SOGGA run on Au2Cu3 intermetallic (No. 12) finished: ΔHf = -0.04 eV per atom
PBEsol run on Na2InAlSe4 (I-4) finished: lattice constant a = 6.716 Å, unit cell dimension c = 9.854 Å, volumetric mass density = 3.763 g/cc, mean nearest-neighbour distance = 2.539 Å
r²SCAN run on Nb4Cu3Rh intermetallic (No. 47), on the lattice of Nb4Ir3Rh finished: mean nearest-neighbour distance = 2.792 Å, average distance from the Cu site to its 12 nearest neighbors = 2.816 Å
r²SCAN run on NaCl (sodium chloride) finished: cell volume per atom = 21.6 A^3/atom; vs measured: volume = 22.42 Å³/atom (295 K, diffraction)
r²SCAN run on Re3Fe7Ni2Pd2 intermetallic (No. 99), on the lattice of Mn3Fe7Ni2Pd2 finished: net magnetic moment μ = 1.28 μ_B/atom
PET-OMAD-S (machine-learned potential) run on WNb2Mo4 intermetallic (No. 160) finished: frequency of the lowest Γ-point optical mode (negative values denote imaginary frequencies) = 35.14 1/cm
PBEsol run on B2Al4N3As3 (P3m1) finished: ΔHf = -0.35 eV per atom
SevenNet-l3i5 (machine-learned potential) run on YTaO4 (yttrium tantalum oxide) (No. 36) (remark: without LO-TO splitting) finished: highest Γ-point phonon frequency = 884 1/cm; vs measured: YTaO4 (C2/c): highest zone-centre phonon = 825 cm⁻¹ (powder, Raman at room temperature)
mBEEF run on orthorhombic PdGe finished: D(E) averaged from about 0.2 eV below to about 0.2 eV above EF = 0.226 states/eV per atom
MACE-MPA-0 (machine-learned potential) run on Ba3Bi2O7 (I4/mmm) finished: Voigt–Reuss–Hill shear modulus = 47.01 GPa, Young's modulus (Voigt–Reuss–Hill average) = 121.0 GPa, second-order elastic constant C11 = 176.7 GPa, second-order elastic constant C12 = 40.18 GPa, second-order elastic constant C13 = 58.03 GPa, second-order elastic constant C33 = 188.8 GPa
rVV10 run on C6H5NO3 (No. 11), at 4 GPa finished: electron effective mass m* = 1.54 m_e
rVV10 run on MnTaSe3 (manganese tantalum selenide) (No. 11) finished: cell volume per atom = 21.3 A^3/atom
B3LYP run on OF2 (No. 141), at 0.5 GPa finished: calculated minimum direct band gap = 5.611 eV
r²SCAN+D3(BJ) run on β-MoTe2 finished: cell volume per atom = 25.7 A^3/atom; vs measured: MoTe2 (P63/mmc): volume = 24.96 Å³/atom (diffraction)
r²SCAN run on Ag3Au3In2 intermetallic (No. 5), +3% biaxial strain in the (001) plane, other dimensions held finished: mean in-plane stress (negative in compression) = 5.423 GPa
r²SCAN run on Mg2SbAs3 (No. 36) finished: ΔHf = -0.35 eV per atom
SCAN run on AgCu2PS4 (No. 121) (remark: doubtful: it includes the strain energy of another functional's geometry) finished: ΔHf = -0.35 eV per atom
PBEsol run on quaternary Heusler CrFeCoGe (F-43m) finished: bulk modulus B = 242 GPa
r²SCAN run on Zn3MnO4 (Pmmm) finished: cell volume per atom = 10.0 A^3/atom
PBE+U run on Gd2Pd3Pb2 (Pbam) finished: net magnetic moment μ = 0.00 μ_B/atom
AM05 run on RbCr5S8 (rubidium chromium sulfide) (No. 12), +0.5% biaxial strain in the (001) plane finished: largest atomic spin magnetic moment = 3.075 μB
PBEsol run on Ba2CoHgO4 (barium cobalt mercury oxide) (No. 10) finished: frequency of the lowest Γ-point optical mode (negative values denote imaginary frequencies) = 13.09 1/cm
r²SCAN run on MnNi2Al3 intermetallic (No. 123) finished: D(E) averaged from about 0.4 eV below to about 0.4 eV above EF = 0.451 states/eV per atom, largest atomic spin magnetic moment = 3.156 μB
r²SCAN run on Ti2VNi3 intermetallic (No. 166) finished: D(E) averaged from about 0.2 eV below to about 0.2 eV above EF = 1.268 states/eV per atom